Computed values

- monoclinic K₂O₄Tc (C2/m): DFT-r2SCAN volume 18.0 Å³/atom
- Ni3IrB2 (C2/m): DFT-r2SCAN volume 10.1 Å³/atom
- Eu6Mg7H26 (C2/m): DFT-r2SCAN volume 11.3 Å³/atom
- monoclinic GaLa₄Sb (C2/c): DFT-r2SCAN volume 31.5 Å³/atom
- Pu2SeCl2 (R-3m): r²SCAN+rVV10 volume 26.3 Å³/atom
- orthorhombic Ag₂Au₄Ga₃ (Cmce): DFT-r2SCAN volume 18.1 Å³/atom
- monoclinic HgK₂Se₄Zn₂ (C2/m): r²SCAN+rVV10 volume 25.8 Å³/atom
- tetragonal Ba₂Ga₃Pt₄Si (P4̄m2): DFT-r2SCAN volume 20.7 Å³/atom
- trigonal AcO₆RuZr (P312): DFT-r2SCAN volume 14.8 Å³/atom
- NbFeNiGa (I-4m2): DFT-r2SCAN volume 13.3 Å³/atom
- monoclinic Cl₆KVZn (C2/c): r²SCAN+U+rVV10 volume 25.7 Å³/atom
- orthorhombic KNa₂O₅Pu (Immm): DFT-r2SCAN volume 15.3 Å³/atom
- Zr4InC2P (P-6m2): DFT-r2SCAN volume 17.1 Å³/atom
- orthorhombic AuGdPbTe₃ (Cmcm): r²SCAN+rVV10 volume 29.6 Å³/atom
- orthorhombic AuTi₅Zn₆ (Immm): DFT-r2SCAN volume 15.4 Å³/atom
- orthorhombic C₄H₅NO₃ (P2₁2₁2₁): r²SCAN+rVV10 volume 8.8 Å³/atom [measured: volume = 9.41 Å³/atom (133 K, diffraction)]